Compound & Space group & experiment & Theory & Remark & Formation enthalpy [eV/atom] \\
\hline
MgZnO₂ & P3m1, no. 156 & - & r2SCAN meta-GGA & - & -2.30 \\
TiNbC & P3m1, no. 156 & - & DFT (PBEsol) & - & -0.60 \\
Ge₂Sn & I4₁/amd, no. 141 & - & DFT-LDA & - & 0.04 \\
NbTiMo₂ & Cmmm, no. 65 & - & PET-OMAD-S (machine-learned potential) & - & -0.07 \\
Cs₂GeCl₆ & Fm3̄m, no. 225 & formation enthalpy = -1451 kJ/mol (single crystal, 298 K) & LAK & doubtful: it includes the strain energy of another functional's geometry & -1.72 \\
InAl₂P₂Sb & I4̄m2, no. 119 & - & DFT (PBEsol) & - & -0.25 \\
Hf2ZrC3 & P-3m1 & - & DFT (PBEsol) & - & -0.98 \\
Ti2MoAl5 & P4/mmm & - & DFT (PBE) & doubtful: it includes the strain energy of another functional's geometry & -0.33 \\
ScInN₂ & R3m, no. 160 & - & DFT (PBE) & doubtful: it includes the strain energy of another functional's geometry & -0.74 \\
beta′-CuZn & - & formation enthalpy = -23.9 kJ/mol, or -0.124 eV/atom & DFT (PBEsol) & - & -0.10 \\
Mo₃Ag & Cmmm, no. 65 & - & SevenNet-0 (machine-learned potential) & - & 0.26 \\
WIr₂Ti & P4/mmm, no. 123 & - & r2SCAN meta-GGA & - & -0.57 \\
CsCl-type YCu & - & formation enthalpy = -39 kJ/mol & PET-OMAD-S (machine-learned potential) & - & -0.23 \\
MoWN₂ & P6̄m2, no. 187 & - & r2SCAN meta-GGA & - & -0.30 \\
ZrPt₂Si₂ & I4/mmm, no. 139 & - & r2SCAN meta-GGA & doubtful: it includes the strain energy of another functional's geometry & -0.88 \\
TiNbB & P3m1, no. 156 & - & r2SCAN meta-GGA & - & -0.29 \\
SrLi & Pm3̄m, no. 221 & - & PBE+SOC & - & -0.05 \\
HfRuPdSi2 & I-4m2 & - & r2SCAN meta-GGA & doubtful: it includes the strain energy of another functional's geometry & -0.72 \\
Ta₂RuCu & P4mm, no. 99 & - & DFT (PBEsol) & - & -0.11 \\
NaNCO & R3m, no. 160 & formation enthalpy = -405 kJ/mol (298.15 K, critically evaluated thermochemical data) & DFT-LDA & - & -1.14 \\
ZrWAlC & P63mc & - & WC & - & -0.45 \\
TiWCN & P4/mmm, no. 123 & - & DFT (PBE) & - & -0.59 \\
MgNi2Sn & Fm-3m & - & SCAN & - & -0.29 \\
Ta2RhAl5 & P4/mmm & - & DFT (PBEsol) & - & -0.26 \\